Sn3C2Ge (I-4m2)
functional: PBE+D3(BJ)
volume per atom: 19.8 Å³ per atom

SrFeCO2 (P4/mmm), -0.75% uniaxial strain along [001]
functional: CHGNet 0.3.0 (machine-learned potential)
volume per atom: 12.0 Å³ per atom

BiTiBaNaO6 (F-43m), under uniaxial strain of +1% in the [001] direction
functional: PET-OMAD-S (machine-learned potential)
volume per atom: 13.3 Å³ per atom

AlCl3 (C2/m), under an applied pressure of 4 GPa
functional: MACE-MPA-0+D3(BJ) (machine-learned potential)
volume per atom: 19.9 Å³ per atom
measured: AlCl3 (C2/m) at ambient pressure: volume = 22.09 Å³/atom (diffraction)

AlGa3N4 (Cm)
functional: PET-OMAD-S (machine-learned potential)
volume per atom: 11.2 Å³ per atom

In3GaP3As (Pmm2)
functional: PBEsol
volume per atom: 24.6 Å³ per atom

PdCo2 (P-3m1), -2% (0001) biaxial strain
functional: MACE-MPA-0 (machine-learned potential)
volume per atom: 12.3 Å³ per atom

HfZr3O8 (Pmmm)
functional: MACE-MPA-0 (machine-learned potential)
volume per atom: 11.3 Å³ per atom

NbTaS2Te2 (P-6m2), -3% (0001) biaxial strain
functional: PBE+D3(BJ)
volume per atom: 20.5 Å³ per atom

PtPdGeSi (Pm)
functional: MACE-MPA-0 (machine-learned potential)
volume per atom: 15.8 Å³ per atom

Al3AuLa (I4mm), under an applied pressure of 6 GPa
functional: PBEsol
volume per atom: 19.3 Å³ per atom

LiSbTi2S6 (R3), under uniaxial strain of +1.5% in the [0001] direction
functional: SevenNet-l3i5 (machine-learned potential)
volume per atom: 20.2 Å³ per atom

Zn2SeTe (R3m), under an applied pressure of 3 GPa
functional: PET-OMAD-S (machine-learned potential)
volume per atom: 24.0 Å³ per atom

SiGe (P-6m2)
functional: SevenNet-0 (machine-learned potential)
volume per atom: 22.0 Å³ per atom

ZnSnO2 (P4mm), under an applied pressure of 2 GPa
functional: SevenNet-0+D3(BJ) (machine-learned potential)
volume per atom: 14.3 Å³ per atom

HfTi2CN2 (Immm), under an applied pressure of 8 GPa
functional: PBE
volume per atom: 10.3 Å³ per atom

RhRu5 (C2/m)
functional: r2SCAN
volume per atom: 13.6 Å³ per atom

Ru2ScRbO6 (I-42m)
functional: PBE
volume per atom: 12.0 Å³ per atom

ZrAl4MgN6 (Cm)
functional: PBEsol
volume per atom: 11.5 Å³ per atom

Zr3GeO8 (Pmmm), +1% uniaxial strain along [010]
functional: PBE
volume per atom: 12.4 Å³ per atom
measured: unstrained Zr3GeO8 (I-42m): volume = 10.91 Å³/atom (diffraction)

gamma-Sn3N4
functional: PET-OMAD-S (machine-learned potential)
volume per atom: 13.2 Å³ per atom

Cu3Se2 (Cmm2), -2.4% (001) biaxial strain
functional: PET-MAD-S 1.6 (machine-learned potential)
volume per atom: 17.0 Å³ per atom
measured: unstrained Cu3Se2 (P-421m): volume = 17.56 Å³/atom (diffraction)

RuAl2 (Fm-3m)
functional: optB86b-vdW
volume per atom: 16.6 Å³ per atom

NiMo3Ti2 (P3m1), under an applied pressure of 10 GPa
functional: EAM (force field)
volume per atom: 15.2 Å³ per atom

CrBSnO5 (P3121)
functional: PBE+U
volume per atom: 13.3 Å³ per atom

AlInO3 (R32)
functional: optB88-vdW
volume per atom: 11.0 Å³ per atom

ZnTe, +1% (111) biaxial strain
functional: PBE
volume per atom: 29.9 Å³ per atom
measured: unstrained ZnTe (F-43m): volume = 28.22 Å³/atom (diffraction)

Al2ScYN4 (P2/m)
functional: LDA
volume per atom: 10.3 Å³ per atom

Ti2TaCo3 (Cm), -0.8% uniaxial strain along [001]
functional: PET-OMat-S (machine-learned potential)
volume per atom: 13.7 Å³ per atom

Si5C3 (Cm)
functional: optB88-vdW
volume per atom: 12.5 Å³ per atom

TiHfSr2O6 (Amm2)
functional: PBEsol
volume per atom: 12.9 Å³ per atom

Mg5ZnO6 (C2/m)
functional: LDA
volume per atom: 9.2 Å³ per atom